Benchmark for C12H8INO2 (Fdd2)

Volume. Calculations give 10.79 Å³/atom with r2SCAN+rVV10. Measurements give 11.64 Å³/atom (293 K, diffraction).